trigonal Cd2AsBr (space group P3m1) (constrained to the Cd2AsI lattice) was studied in B3LYP, where its theoretical smallest direct gap equals 0.531 eV.

rutile titanium dioxide (+2.25% (001) biaxial strain, out-of-plane dimension fixed) was studied in PBE0, where its theoretical smallest direct gap equals 4.019 eV. In the lab, unstrained TiO2 (rutile, P42/mnm) shows a smallest direct gap of 3.2 eV.

Within B3PW91, hexagonal strontium oxide (space group P6_3/mmc) (constrained to the BaO lattice) is found to have a theoretical smallest direct gap of 3.987 eV. In experiments on unstrained SrO (NaCl type, Fm-3m), the smallest direct gap is 5.79 eV (single crystal, 2 K, direct gap at X point).

Within revPBE, BaSrTi2O6 (space group P4/mmm) is found to have a theoretical smallest direct gap of 2.089 eV. In experiments on BaSrTi2O6 (alloy, Pm-3m), the smallest direct gap is 3.96 eV (film, optical transmittance).

Within GW (G₀W₀@LDA), cubic zirconium nitride fluoride (space group F-43m) is found to have a theoretical smallest direct gap of 5.206 eV.

monoclinic Ga2NbSbO8 (space group Cm) was studied in PBE0, where its theoretical smallest direct gap equals 5.324 eV.

Within r²SCAN, Ba2TiSnO6 (space group P4/mmm) is found to have a theoretical smallest direct gap of 2.459 eV.

Within PBE0@PBE, 3R-MoSSe is found to have a theoretical smallest direct gap of 2.878 eV.

Within HSE, Al3Nb3N8 (space group Pm) is found to have a theoretical smallest direct gap of 2.051 eV.

trigonal aluminum antimonate (space group P3_121) was studied in HSE06@PBE, where its theoretical smallest direct gap equals 4.506 eV.

wurtzite GaN (space group P63mc) (-1.5% uniaxial strain along [0001]) was studied in r²SCAN, where its theoretical smallest direct gap equals 2.356 eV. As measured, unstrained GaN (2H, P63mc) has a band gap of 3.4 eV.

A 2D form of Ge2Bi3SbTe8 was studied in GGA-PBEsol, where its theoretical smallest direct gap equals 0.987 eV.

Within PBE+rVV10L, SnZnO2 (space group P21/m) is found to have a theoretical smallest direct gap of 1.466 eV.

Within HSE, trigonal Zn4S3Se (space group P3m1) is found to have a theoretical smallest direct gap of 2.850 eV.

Pb3HfTi2O9 (space group P-3m1) was studied in WC, where its theoretical smallest direct gap equals 2.234 eV.

Within r2SCAN+D3(BJ), monoclinic WSTe (space group Cm) (uniaxial [100] strain of -2.4%) is found to have a theoretical smallest direct gap of 1.434 eV.